compound  space group  system  functional  remark  result  expt.
MoPt2  I4/mmm, #139  -  PET-OMAD-S (machine-learned potential)  -  mean atomic volume 15.3 A^3/atom  MoPt2 (Immm): volume 15.06 Å³/atom (diffraction)
ordered Mg0.5Zn0.25Cd0.25Se  Cm, #8  ε_biax = +1% in the (010) plane  r²SCAN  -  elastic strain energy 1.468 meV/atom; avg. in-plane stress (+ = tension) 0.903 GPa  -
Mg6TiO8  Fm-3m, #225  -  GGA-PBEsol  -  K0 143 GPa  -
Ga3AlN3As  P3m1, #156  strained +2.4% in shear between [1-100] and [11-20]  PET-OMat-S (machine-learned potential)  without LO-TO splitting  maximum zone-center phonon frequency (no LO-TO splitting) 610 cm⁻¹  -
K2SnPbF6  Pm, #6  -  r²SCAN  -  mean atomic volume 20.2 A^3/atom  -
Ag2AuIn  P4/mmm, #123  -  MACE-MPA-0 (machine-learned potential)  -  formation energy from the elements -0.10 eV atom⁻¹  -
GeSi6C  P3m1, #156  at the lattice parameters of SnSi6C  r²SCAN  -  lowest optical phonon frequency at Γ (imaginary shown as negative) 80.90 cm⁻¹  -
Re3Si  Pm-3n, #223  -  HSE  -  lowest optical phonon frequency at Γ (imaginary shown as negative) -64.86 cm⁻¹  -
BaPdPt2O6  Cmmm, #65  -  GGA-PBEsol  -  K0 182 GPa  -
ordered Rb0.25K0.25Na0.5Mg0.25Zn0.75P  Cm, #8  -  GGA-PBEsol  -  polycrystalline shear wave velocity 2.405 km/s; Debye temperature (elastic) 283.1 K  -
ordered Sn0.4Si0.1Ge0.5  R3m, #160  under 0.5 GPa pressure  r²SCAN  -  ΔV/V -0.871 %  -
Mg2Zr3O8  C2/m, #12  -  r²SCAN  -  static dielectric constant κ 18.4  -
NaZnSH  R-3m, #166  at the lattice parameters of NaZnSeH  r²SCAN  -  calculated Eg (direct) 2.647 eV  -
ordered HfTa0.5Nb0.5Ge  P-4m2, #115  -  GGA-PBEsol  -  lowest optical phonon frequency at Γ (imaginary shown as negative) 92.39 cm⁻¹; phonon-induced electrical resistivity parallel to the basal plane at 300 K 13.86 μΩ·cm; e-ph resistivity at 300 K (I ∥ c) 37.54 μΩ·cm; electron-phonon coupling constant λ 0.244; electron mean free path λ (300 K) 11.43 nm  -
ZrGeC2  P3m1, #156  -  HSE  doubtful  me* 0.30 m_e  -
CdPbO3  R-3, #148  -  HISS+SOC  -  mean atomic volume 13.6 A^3/atom  -
ordered AlAs0.8Sb0.2  I-4, #82  +0.8% [001] uniaxial strain  DD-RSH-CAM  -  calculated VBM–CBM gap 1.96 eV  -
IrCoCuAl  F-43m, #216  -  HISS  -  lowest optical phonon frequency at Γ (imaginary shown as negative) 170.9 cm⁻¹  -
IrCuAl2  Cmme, #67  -  r²SCAN  doubtful  electron-phonon coupling constant λ 0.189; electron mean free path λ (300 K) 59.61 nm  -
CdAlSbS  R3m, #160  -  AK13  -  ε∞ (isotropic average) 6.670; long-wavelength index of refraction (isotropic average) 2.583  -
HfS  I41md  -  MACE-MPA-0+D3(BJ) (machine-learned potential)  without LO-TO splitting  maximum zone-center phonon frequency (no LO-TO splitting) 286 cm⁻¹  -
TaCu3  I4/mmm  on the lattice of TaNi3  r²SCAN  -  DOS near EF (about ±0.2 eV) 0.591 states/eV per atom; Fermi velocity averaged over the Fermi surface 3.808 10⁵ m/s  -
cubic CsK2Sb  -  ε_biax = -2% in the (001) plane  PET-OMat-S+D3(BJ) (machine-learned potential)  -  mean atomic volume 38.5 A^3/atom  -
ordered Mg0.5Cd0.5Se  P-4m2, #115  -  LDA  -  mean atomic volume 26.9 A^3/atom  -
CdPtSn2O6  Cmmm, #65  -1.5% [001] uniaxial strain  TM  -  mean atomic volume 12.7 A^3/atom  -
Ti4Mo3Ir  Pmmm, #47  -  MACE-MPA-0 (machine-learned potential)  -  K0 161 GPa  -
ordered AlP0.4As0.4Sb0.2  I-4m2, #119  -  GGA-PBEsol  -  formation energy from the elements -0.40 eV atom⁻¹  -
WCu  Pmmn  -  HSE  -  DOS near EF (about ±0.2 eV) 0.306 states/eV per atom; Fermi velocity averaged over the Fermi surface 7.051 10⁵ m/s  -
Ca3InO  Pm-3m, #221  under 2 GPa pressure  HSE  -  mean atomic volume 22.5 A^3/atom  -
ordered Al0.5Ga0.5N  Pmc2_1, #26  -  LDA  doubtful: it includes the strain energy of another functional's geometry  enthalpy of mixing ΔH_mix from the P63mc end members AlN and GaN 2.762 meV/atom  -
ScAg5  P4/mmm, #123  -  rev-vdW-DF2  -  calculated VBM–CBM gap 0.00 eV  -
Ge6SSe3Te2  Pmm2, #25  -  HSE  -  calculated VBM–CBM gap 0.36 eV  -